DFT results

According to r2SCAN, Ti$_2$LaLiO$_6$ [R32, #155] has a formation energy of -3.29 eV per atom.

According to PBEsol+DMFT at 600 K with a fixed double counting, Fe$_2$CrGe$_3$ [Cmmm, #65] (double counting: fixed, kelvin: 600) has a magnetic ions' share of the states at the poorer edge of the gap by DMFT, taken as 0 if there is no gap or a wide band sets it of 0.0 %.

At the r2SCAN level, LaTiO3 [R-3c] shows a largest atomic moment of 0.62 μB, a magnetisation of 0.19 T, a size of the spin polarisation at Fermi level of 100 % and a lead of parallel spins over the best other order of 5 meV per magnetic atom. Experiment gives LaTiO3 (orthorhombically distorted perovskite, Pnma) an ordered moment of 0.46 μB (for Ti, neutron scattering). Experiment gives LaTiO3 (phase not stated) a saturation moment per atom of 0.0014 μB (4.2 K, weak ferromagnet).

At the PBE level, barium monofluoride (BaF) [Fm-3m, #225] shows a computed band gap of 0.00 eV.